DFT results

covellite CuS in P63/mmc, (21-30) surface by DFT (r2SCAN) => work function Φ 5.35 eV
CaThIr in Pnma, (001) surface by r2SCAN+rVV10 => work function Φ 2.91 eV
(101̄2)-oriented CuAcGe surface in #194 by DFT (r2SCAN) => work function Φ 3.24 eV
(0001)-oriented Rh₁₁La₄Ba₂ surface in #164 by DFT (PBE) => work function Φ 1.73 eV
(211)-oriented CsCl-type thorium monotelluride surface by r2SCAN+rVV10 => work function Φ 2.96 eV
Ba2PdSb in Fm-3m, (211) surface by DFT (r2SCAN) => work function Φ 2.56 eV
(101)-oriented Ti₅SiSb₂ surface in #140 by DFT (r2SCAN) => work function Φ 3.81 eV
(111)-oriented L12 Pt₃Ti surface in #221 by DFT (PBE) => work function Φ 5.19 eV; vs measured: work function = 5.02 eV (single crystal, (111) face, ultraviolet photoelectron spectroscopy)
(001)-oriented La₈Ca₃N₉H₂ surface in #12 by r2SCAN+rVV10 => work function Φ 1.67 eV
BaAl4 in I4/mmm, (110) surface by DFT (r2SCAN) => work function Φ 3.46 eV
(111)-oriented fluorite-type Sn₂Pt surface by r2SCAN+rVV10 => work function Φ 4.32 eV
(101)-oriented PdRhAs surface in #62 by r2SCAN+rVV10 => work function Φ 4.84 eV
La3Tl5 in Cmcm, (111) surface by DFT (PBE) => work function Φ 3.22 eV
(110)-oriented Pd₄P surface in #114 by DFT (r2SCAN) => work function Φ 4.36 eV
(001)-oriented Pt₃Ir₂OsHf₂ surface in #12 by DFT (r2SCAN) => work function Φ 4.94 eV
(110)-oriented antiperovskite SnSr₃O surface by DFT (PBE) => work function Φ 1.83 eV
HoIrSi3 in I4mm, (100) surface by DFT (r2SCAN) => work function Φ 4.35 eV
(0001)-oriented Cu₄ScBa surface in #191 by DFT (r2SCAN) => work function Φ 1.81 eV
(001)-oriented Rh₉Sc₃Ba₂ surface in #71 by DFT (r2SCAN) => work function Φ 1.91 eV
(111̄)-oriented ThLaB₂C₂ surface in #10 by DFT (r2SCAN) => work function Φ 2.57 eV
HfZr2 in C2/m, (401) surface by DFT (r2SCAN) => work function Φ 3.21 eV
(112)-oriented Pt₂B₂N surface in #139 by DFT (PBE) => work function Φ 5.27 eV
(010)-oriented Sn₃PbRhCs surface in #42 by DFT (PBE) => work function Φ 1.15 eV
La2C2Te in P21/c, (111) surface by r2SCAN+rVV10 => work function Φ 2.77 eV